* As1 P2 Sc4 Te1 (Cmmm): HISS lowest optical phonon frequency at Γ (imaginary shown as negative) 108.6 cm⁻¹
* Se1 Te1 Zn2 (P3m1): LDA hole eff. mass (directional harmonic avg.) 0.230 m0
* Sr3PCl3 (Pm-3m): GLLB-SC hole eff. mass (directional harmonic avg.) 0.580 m0
* Cs3NbSe3Te (R3m): LDA hole eff. mass (directional harmonic avg.) 1.387 m0
* Al1 Cl6 In1 (C2), biaxial ε∥ = +0.5%, (001) plane: LDA computed bandgap energy 3.54 eV
* GaAl3N3As (P3m1), -2.4% biaxial strain in the (0001) plane: PBEsol atomic volume 12.7 Å^3/atom
* BeCd3Se2Te2 (Pmm2): r2SCAN atomic volume 28.6 Å^3/atom
* C2 N2 Nb3 Zr1 (P4/mmm), keeping the TiNb3C2N2 lattice: rev-vdW-DF2 mean density of states in a window of roughly ±0.2 eV centred on EF 0.362 states/eV per atom
* Mn1 Mo2 W1 (Imm2): LDA mean density of states in a window of roughly ±0.4 eV centred on EF 1.129 states/eV per atom
* Ba2AlSi3 (Imm2): PBEsol compression modulus 50 GPa
* C1 V2 (P-3m1), [11-20] axis strained uniaxially by +2.4%: LDA (remark: doubtful: the cells may differ in a second way, such as a distortion that only some of them made, so their differences needn't come from the stated change) lowest optical phonon frequency at Γ (imaginary shown as negative) 259.2 cm⁻¹
* Al2 Na2 S3 Se1 (C2): r2SCAN formation energy -1.39 eV atom⁻¹
* A15 Zr3Au (Pm-3n): PBEsol (remark: without LO-TO splitting) top zone-centre optical mode 240 cm⁻¹
* Ba1 Bi1 Br1 Mg1 (R-3m): r2SCAN atomic volume 36.0 Å^3/atom
* Nb4S5Se3 (P3m1): LDA (remark: doubtful: it includes the strain energy of another functional's geometry) formation energy -1.06 eV atom⁻¹
* Cd2 S1 Se1 Te2 Zn2 (Pm): HSE06 formation energy -0.67 eV atom⁻¹
* Ba2 Hf1 O6 Sc1 (Fm-3m): PBEsol VRH Poisson's ratio 0.267, polycrystalline longitudinal sound velocity 6.064 km s⁻¹, transverse acoustic velocity vT in polycrystalline form 3.420 km s⁻¹, θD^el 466.4 K
* Ca4 N1 P1 Te1 (Cmcm): PBEsol lowest optical phonon frequency at Γ (imaginary shown as negative) -29.20 cm⁻¹
* Ag1 Co1 In1 Pd1 (Pmmm), sheared by +3% between the [001] and [010] axes: PBEsol (remark: doubtful: it relaxed to a cell whose proportions differ from the given one's by over 8%; without LO-TO splitting) top zone-centre optical mode 213 cm⁻¹
* Mg1 Pb4 S5 (R-3m), at 0.5 GPa: r2SCAN lowest optical phonon frequency at Γ (imaginary shown as negative) 32.88 cm⁻¹
* N1 Sc1 (P42/mnm): HSE06 computed bandgap energy 3.21 eV; vs experiment: N1 Sc1 (Fm-3m): band gap = 0.9 eV
* TiS2 (Pca21), on the lattice of HfS2: HSE06 computed bandgap energy 1.17 eV; vs experiment: unstrained TiS2 (C6, P-3m1): optical gap = 0.7 eV (298 K, Ti1+xS2, x near 0)
* Cs5H3F2 (C2/m): PBEsol (remark: without LO-TO splitting) top zone-centre optical mode 661 cm⁻¹
* Na2TeO4 (I-42m): LDA elastic constant C33 20.12 GPa, elastic constant C44 3.37 GPa, VRH Poisson's ratio 0.409, polycrystalline longitudinal sound velocity 3.132 km s⁻¹, transverse acoustic velocity vT in polycrystalline form 1.229 km s⁻¹, θD^el 158.8 K
* cuprite (Cu2O): HSE06 computed bandgap energy 1.96 eV; vs experiment: band gap = 2.17 eV (cuprite)
* Ga3 Se2 Te1 (Cm), biaxial ε∥ = +1%, (001) plane: r2SCAN+D3(BJ) largest Te–ligand distance in the first coordination shell 2.656 Å, strain along the (001) plane normal -0.315 %
* CaHOBr (P63mc): vdW-DF2 lowest optical phonon frequency at Γ (imaginary shown as negative) 39.29 cm⁻¹
* Mg1 O8 S2 Sr1 (R-3): HISS computed direct band gap 9.489 eV, G_Hill 38.18 GPa, polycrystalline Young's modulus (Hill) 94.10 GPa, elastic constant C11 127.7 GPa, elastic constant C12 37.40 GPa, elastic constant C13 35.44 GPa
* SrRuO4F (C2/m), on the lattice of CaRuO4F: SevenNet-l3i5 (machine-learned potential) (remark: without LO-TO splitting) top zone-centre optical mode 876 cm⁻¹
* Li3Ti3Ir3SnSi2 (Imm2): AM05 atomic volume 13.7 Å^3/atom
* Al5 Ru1 (I4/mcm): PBEsol atomic volume 16.4 Å^3/atom
* Ba1 S2 (I4/mcm): HSE06 computed direct band gap 2.599 eV